r2SCAN meta-GGA gives Rb2In4O7 (space group P-31m) a net magnetic moment of 0.00 μB per atom.

DFT (PBE) gives V4CuAsN2 (space group P-6m2) a formation energy of -0.62 eV per atom.

r2SCAN, for the best-conducting or the mean polarisation gives Ac2Mo3Si4 (space group P2_1/c) (remark: above a zero of ε1 at 0.52 eV that is too damped to count) an energy of the lowest plasmon for the best-conducting or the mean polarisation of 15.18 eV.

r2SCAN meta-GGA predicts that CaFe2P2 (space group I4/mmm) has a highest vibration at Γ, without the longitudinal shift of 367 cm⁻¹, a lowest optical vibration of 144 cm⁻¹ and a root-mean-square frequency of the vibrations of 245 cm⁻¹.

r2SCAN meta-GGA predicts that NaLiAu (space group Fmmm) has a density of 5.86 g/cm³, an energy above competing phases of 36 meV/atom, a cohesive energy of 2.37 eV/atom and a states at Fermi level of 0.29 per eV per atom.

HSE06 hybrid DFT gives BaSnP2Se6 (space group P21) a calculated least direct gap of 2.87 eV.

r2SCAN+rVV10 gives KCu3Te3 (space group Pm-3n) a volume of 26.7 Å³ per atom.

HSE06 hybrid DFT predicts that alpha-NaVO3 has a calculated least direct gap of 4.90 eV. When it is measured, the band gap is 3.1 eV (powder, 295 K, diffuse reflectance).